Formula, Symmetry, System, Theory, Result, experiment
rhombohedral Hg4CdS5, No. 160, -, HISS, calculated direct band gap 1.019 eV, -
3R-silver gallium oxide, -, strained +3% in shear between [11-20] and [0001], DD-PBE0, calculated direct band gap 3.522 eV, unstrained AgGaO2 (Pna21): band gap 2.2 eV (powder)
tetragonal K2Mg2SbBi, No. 99, -, RS-DDH, calculated direct band gap 1.438 eV, -
cubic LiZrRuSb, No. 216, -, DFT-HSE06, calculated direct band gap 2.464 eV; reciprocal of the direction-averaged inverse hole effective mass 0.590 m0, -
K2Li2SSe, P4mm, -, DFT-PBEsol, calculated direct band gap 2.853 eV, -
Ge4F4I3Br, Cm, -, DD-r2SCANH, calculated direct band gap 4.094 eV, -
cubic Sn6SiO8, No. 216, under an applied pressure of 7.5 GPa, DFT-HSE06, calculated direct band gap 1.833 eV, -
ferroelectric LiTaO3, R3c, -, TASK, calculated direct band gap 4.963 eV, smallest direct gap 4.9 eV (298 K)
tetragonal CdGeP2 (cadmium germanium phosphide), No. 115, -, DFT-HSE06, calculated direct band gap 0.480 eV, "CdGeP2 (chalcopyrite, I-42d): band gap 1.72 eV"
cubic ZnO (zinc(II) oxide), No. 216, uniaxially strained by -1.6% along [110], r2SCAN+rVV10, calculated direct band gap 1.050 eV, "unstrained ZnO (zinc blende, F-43m): band gap 3.27 eV"
trigonal Mg5ZnS2Te4, No. 156, ε_biax = +2.4% in the (0001) plane, optB86b-vdW+U, calculated direct band gap 1.738 eV, -
Rb2Cs2OBr2, I4/mmm, -, DFT-HSE06, calculated direct band gap 1.485 eV, -
tetragonal YInOSe2, No. 129, -, DFT-HSE06, calculated direct band gap 1.664 eV, -
tetragonal MgCu2SnTe4, No. 121, -, DFT-HSE06, calculated direct band gap 0.914 eV, -
triclinic ZnGaAlSeTe3, No. 1, lattice parameters set to ZnInAlSeTe3 values, DFT-r2SCAN, calculated direct band gap 1.809 eV, -
LiBiSSe, R3m, -, evGW0@r2SCAN, calculated direct band gap 1.964 eV, -